{"compound": "MgCdSi2P4", "space_group": "I-4", "method": "r2SCAN + SOC", "undoped Seebeck coefficient at 900 K in the density-of-states scattering model [μV/K]": -933}
{"compound": "zinc nickel oxide (Zn2Ni11O13)", "space_group": "Immm", "method": "r2SCAN+U", "remark": "without LO-TO splitting", "ω_max(Γ) [cm^-1]": 571}
{"compound": "pyrolusite (MnO2)", "method": "r2SCAN+U", "Mn c-axis RMS displacement at 298 K [Å]": 0.046, "rms displacement of Mn perpendicular to c at 298 K [Å]": 0.051, "O c-axis RMS displacement at 298 K [Å]": 0.057, "rms displacement of O perpendicular to c at 298 K [Å]": 0.070}
{"compound": "barium titanium oxide (BaTiO3)", "space_group": "C2/c", "system": "300 K", "method": "r2SCAN meta-GGA", "κ_L along a [W m-1 K-1]": 1.2, "lattice contribution to the b-axis thermal conductivity [W m-1 K-1]": 1.2, "lattice thermal conductivity κ_l in the c direction [W m-1 K-1]": 2.5, "experiment": "BaTiO3 (P4mm): thermal conductivity = 5.5 W/(m K) (in the basal plane, 300 K, steady state), thermal conductivity = 2.6 W/(m K) (single crystal, along c, 295 K, frequency-domain thermoreflectance)"}
{"compound": "alpha-H2Mg", "method": "r2SCAN meta-GGA", "shortest Mg–H distance [Å]": 1.93}
{"compound": "calcium niobium fluoride (CaNbF6)", "space_group": "C2/m", "method": "r2SCAN and HSE06", "maximum polar LO phonon wavenumber [cm^-1]": 656}
{"compound": "O7P2Sn", "space_group": "P21/c", "method": "r2SCAN meta-GGA", "mean Sn on-site force constant [N/m]": 465, "mean P on-site force constant [N/m]": 1040, "mean O on-site force constant [N/m]": 388}
{"compound": "nickel molybdenum oxide (NiMoO4)", "space_group": "Cmcm", "method": "r2SCAN+U", "root mean square displacement (RMSD) of Ni along the crystallographic a axis at 298 K [Å]": 0.074, "u_rms(Ni) along b at 298 K [Å]": 0.077, "Ni c-axis RMS displacement at 298 K [Å]": 0.074, "root mean square displacement (RMSD) of Mo along the crystallographic a axis at 298 K [Å]": 0.064, "u_rms(Mo) along b at 298 K [Å]": 0.068, "Mo c-axis RMS displacement at 298 K [Å]": 0.077}
{"compound": "barium calcium aluminum fluoride (BaCaAlF7)", "space_group": "P2/c", "system": "300 K", "method": "r2SCAN meta-GGA", "lattice thermal conductivity [W m-1 K-1]": 1.5, "isotopically pure lattice thermal conductivity [W m-1 K-1]": 1.5, "phonon thermal conductivity for a grain size of 100 nm [W m-1 K-1]": 1.3, "lattice thermal diffusivity [mm²/s]": 0.59, "volumetric heat capacity at constant volume [MJ/(m³ K)]": 2.56, "heat-capacity-weighted anharmonic linewidth-to-frequency ratio in percent": 3.7}
{"compound": "Cu2GeS2Te2Zn", "space_group": "C2", "method": "r2SCAN meta-GGA", "phonon contribution to the Helmholtz free energy (T = 50 K) [meV per atom]": 30, "phonon contribution to the Helmholtz free energy (T = 100 K) [meV per atom]": 25, "phonon contribution to the Helmholtz free energy (T = 200 K) [meV per atom]": 4, "phonon contribution to the Helmholtz free energy (T = 298 K) [meV per atom]": -28, "phonon contribution to the Helmholtz free energy (T = 600 K) [meV per atom]": -168, "phonon contribution to the Helmholtz free energy (T = 1000 K) [meV per atom]": -413}
{"compound": "copper magnesium indium telluride (CuMgInTe3)", "space_group": "Cm", "method": "r2SCAN + SOC", "remark": "The undoped crystal's own electrons and holes change the coefficient by 10 μV/K or more up to 10¹⁸ per cm³ at 900 K, and the second set's often at heavier doping and lower temperature too. Those values hang on the gap, and on giving electrons and holes the same relaxation time. r2SCAN usually makes a gap too narrow. HSE06 gives these bands a gap of 1.24 eV", "undoped Seebeck coefficient at 600 K in the density-of-states scattering model [μV/K]": -621, "undoped Seebeck coefficient at 900 K in the density-of-states scattering model [μV/K]": -409}
{"compound": "barium strontium calcium fluoride (BaSr2Ca2F10)", "space_group": "I4/mmm", "method": "r2SCAN meta-GGA", "F c-axis RMS displacement at 298 K [Å]": 0.101, "rms displacement of F perpendicular to c at 298 K [Å]": 0.104}